First-principles data

Task: estimate the HSE06 hybrid DFT result for KDyS2 (space group R-3m) (remark: 4f levels left out).
Answer: calculated least direct gap 3.89 eV

Q: What does HSE06 hybrid DFT give for KGaI2 (space group P4/mmm)?
A: The calculated least direct gap is 2.62 eV.

Q: What does r2SCAN meta-GGA give for Mg4Rh7P6 (space group Im-3m)?
A: The energy of formation is -0.84 eV per atom.

Q: What does r2SCAN meta-GGA give for MgWO4 (magnesium tungsten oxide) (space group Imma)?
A: The net moment is 0.00 μB per atom.

Q: What does a Pourbaix diagram (r²SCAN, with tabulated energies of ions and oxides) give for orthorhombic LuFeO3 (space group Pnma) (pH: 7)?
A: The driving force to decompose in water at pH 7 and 1.23 V is 0.08 eV per atom, the share of its atoms other than O and H that dissolve or leave as gas at pH 7 and 1.23 V is 50 % and the volume of the solids with oxygen that it turns into at pH 7 and 1.23 V, over its own is 0.5.

Q: What does r2SCAN meta-GGA give for MnGa2 (space group P4/mmm)?
A: The largest atomic moment is 3.45 μB, the magnetisation is 0.00 T, the size of the spin polarisation at Fermi level is 0.0 % and the lead of parallel spins over the best other order is -5 meV per magnetic atom.

Task: estimate the r²SCAN+U+rVV10 fit to orders, mean field result for CdCl2-type cobalt(II) chloride (space group R-3m) (transition: Néel).
Answer: mean-field Néel temperature by the fit to orders 35 K

Q: What does r²SCAN+rVV10 give for Cs2NiI6 (space group P-3m1)?
A: The net moment is 0.00 μB per atom.

Q: What does PBE+U give for FeVF8 (space group P2_1)?
A: The energy of formation is -2.81 eV per atom.

Task: estimate the r2SCAN meta-GGA result for LaFe2Sb2 (space group I4/mmm).
Answer: volume 22.8 Å³ per atom

Q: What does r2SCAN meta-GGA give for Ba4ZrV3O12 (space group P4mm)?
A: The density is 6.21 g/cm³, the energy above competing phases is 65 meV/atom, the cohesive energy is 6.21 eV/atom and the states at Fermi level is 0.18 per eV per atom.

Q: What does r²SCAN+U give for LiNi4O5 (space group C2/m)?
A: The density is 6.00 g/cm³, the energy above competing phases is 19 meV/atom and the states at Fermi level is 0.22 per eV per atom.

Q: What does r2SCAN meta-GGA give for Eu2BiO2 (space group I4/mmm)?
A: The density is 7.99 g/cm³, the energy above competing phases is 54 meV/atom, the cohesive energy is 4.88 eV/atom and the states at Fermi level is 1.11 per eV per atom.

Task: estimate the r²SCAN+U with independent particles and HSE06's gap, where absorption reaches 1 per μm result for Li6Mn3Sn5O16 (space group Pc) (gap: HSE06, wavelength: 589, thickness: 500) (remark: 1.15 eV above the gap).
Answer: photon energy at which absorption reaches 1 per μm 2.99 eV

Task: estimate the DFT (PBE) result for LiI (space group C2/c).
Answer: shear modulus 2.5 GPa
In experiments on LiI (rock salt, Fm-3m), the shear modulus is 10.89 GPa (single crystal, 295 K, Hill average of single-crystal constants, ultrasonic pulse).

Task: estimate the r2SCAN meta-GGA result for Mn3PtC (space group Pm-3m).
Answer: largest atomic moment 3.27 μB, magnetisation 0.00 T, size of the spin polarisation at Fermi level 0.0 % and lead of parallel spins over the best other order -160 meV per magnetic atom

Task: estimate the DFT (PBEsol) result for CsLaRu2O7 (space group P4/mmm).
Answer: energy of formation -1.68 eV per atom

Task: estimate the r2SCAN meta-GGA result for CsAgTe (space group P4/nmm).
Answer: net moment 0.00 μB per atom

Task: estimate the r2SCAN meta-GGA result for Cu2NiO4 (space group P2/m).
Answer: energy of formation -0.74 eV per atom

Q: What does HSE06 hybrid DFT give for La3SbSe6 (space group Pm)?
A: The calculated band gap is 1.82 eV.

Task: estimate the r2SCAN meta-GGA result for GdBiNb2O8 (space group C2).
Answer: energy of formation -2.85 eV per atom

Q: What does r2SCAN meta-GGA give for KVAs (space group P4/nmm)?
A: The density is 3.65 g/cm³, the cohesive energy is 3.32 eV/atom and the states at Fermi level is 0.28 per eV per atom.

Task: estimate the r2SCAN meta-GGA result for ordered Cd0.1Zn0.9 (space group P-6m2).
Answer: energy of formation 0.04 eV per atom

Q: What does DFT (PBEsol) give for MAX-phase Cr2GaN?
A: The density is 7.15 g/cm³ and the states at Fermi level is 0.68 per eV per atom.
In experiments on it, the density is 6.82 g/cm³ (hexagonal, calculated from lattice parameters).

Task: estimate the r²SCAN+U result for Cs3Cr2Cl7F2 (space group Cm).
Answer: calculated band gap 2.88 eV

Q: What does r2SCAN meta-GGA give for La3ZrAs5 (space group P63/mcm)?
A: The density is 6.71 g/cm³, the energy above competing phases is 65 meV/atom, the cohesive energy is 5.02 eV/atom and the states at Fermi level is 0.25 per eV per atom.

Task: estimate the DD-RSH-CAM with spin-orbit coupling result for monoclinic yttria (space group C2/m).
Answer: calculated band gap 6.92 eV
In experiments on Y2O3 (Ia-3), the band gap is 5.6 eV (approximate).

Task: estimate the r2SCAN meta-GGA result for AgTe2 (space group Pa-3).
Answer: volume 28.8 Å³ per atom

Q: What does DFT (PBE) give for CsInSn2S6 (space group P-31m)?
A: The net moment is 0.00 μB per atom.

Task: estimate the r²SCAN+U result for LiAg2BiNiO5 (space group Cmcm).
Answer: energy of formation -1.03 eV per atom

Q: What does r2SCAN meta-GGA give for Be(CN)2 (space group P-43m)?
A: The volume is 15.2 Å³ per atom.

Task: estimate the r2SCAN meta-GGA result for Ti7Ta2C6 (space group R-3).
Answer: density 6.94 g/cm³, energy above competing phases 63 meV/atom, cohesive energy 7.12 eV/atom and states at Fermi level 0.69 per eV per atom